First-principles data

When the indium gallium aluminum antimonide In$_2$GaAlSb$_4$ in R3m is calculated with PBE, the volume per atom is 33.3 Å³ per atom.

We ran GFN1-xTB (tight binding) on zinc-blende GaN in F-43m (+0.5% uniaxial strain along [111]) and found that its volume per atom is 13.0 Å³ per atom. Experiment gives unstrained GaN (P63mc) a volume of 11.52 Å³/atom (diffraction).

When Hf$_3$Si$_3$N$_8$ in P$\bar{6}$ is calculated with PET-OMat-S+D3(BJ) (machine-learned potential), the volume per atom is 13.4 Å³ per atom.

We ran PBEsol on HgCdSSe in R3m and found that its volume per atom is 26.9 Å³ per atom.